DFT results

r2SCAN+rVV10 run on ordered In0.5Ga0.25Al0.25P (No. 156), at 6 GPa finished: volume = 21.3 Å³ per atom
HSE06+D3(BJ) run on MoPtS2Se2 (No. 187) finished: volume = 18.4 Å³ per atom
HISS+SOC run on Cs3AuI2 (I4/mmm) finished: volume = 56.4 Å³ per atom
HSE12 run on Ag3PdNi (No. 10), at 16 GPa (remark: doubtful) finished: volume = 14.4 Å³ per atom
DFT (r2SCAN) run on CsYTl2I6 (No. 146) finished: volume = 50.6 Å³ per atom
vdW-DF3-opt2 run on YAu2Si2 (No. 139) finished: volume = 18.4 Å³ per atom
r2SCAN+D3(BJ) run on ordered Ta0.5Nb2.5Si2 (No. 83) finished: volume = 15.6 Å³ per atom
HSE06+D3(BJ) run on HfZrTiS6 (No. 149) finished: volume = 20.2 Å³ per atom
DFT (PBEsol) run on GeTiO4 (No. 9), -1% biaxial strain in the (100) plane finished: volume = 20.8 Å³ per atom
PET-OMat-S+D3(BJ) (machine-learned potential) run on ordered ZnCl1.5Br0.5 (No. 25) finished: volume = 25.2 Å³ per atom
DFT (PBEsol) run on Pb2Zn3S3Te2 (No. 160) finished: volume = 27.4 Å³ per atom
DFT (r2SCAN) run on MgTe2 (No. 58) finished: volume = 30.5 Å³ per atom [observed: MgTe2 (Pa-3): volume 28.89 Å³/atom (diffraction)]
HSE12+SOC run on LaScIn4 (No. 191) finished: volume = 25.4 Å³ per atom
SCAN run on LuNi2B2C (No. 139), +1.5% uniaxial strain along [001] finished: volume = 10.4 Å³ per atom
DFT (LDA) run on TlAgTe (No. 187) finished: volume = 27.8 Å³ per atom [observed: TlAgTe (Pnma): volume 27.44 Å³/atom (diffraction)]
MACE-MPA-0 (machine-learned potential) run on ZnSnP2 (No. 115), -2% biaxial strain in the (001) plane finished: volume = 22.9 Å³ per atom
DFT (r2SCAN) run on TiNb2 (No. 194) finished: volume = 17.8 Å³ per atom
DFT (PBEsol) run on Co2ZnGe (No. 65) (remark: doubtful: it relaxed to a cell whose proportions differ from the given one's by over 8%) finished: volume = 11.4 Å³ per atom
PET-OMat-S (machine-learned potential) run on La2O2Se (No. 164) finished: volume = 20.9 Å³ per atom [observed: volume 20.44 Å³/atom (diffraction)]
SevenNet-l3i5 (machine-learned potential) run on MgAuIn (No. 216) finished: volume = 23.3 Å³ per atom
DFT (PBEsol) run on Cd6Te5Se (P31m) finished: volume = 33.1 Å³ per atom
DFT (LDA) run on PtAu (No. 166) finished: volume = 15.7 Å³ per atom
rVV10 run on In2GaF5 (No. 107), +2% uniaxial strain along [110] finished: volume = 19.9 Å³ per atom
hybrid DFT (HSE06) run on TiGeN2O (No. 9) finished: volume = 15.3 Å³ per atom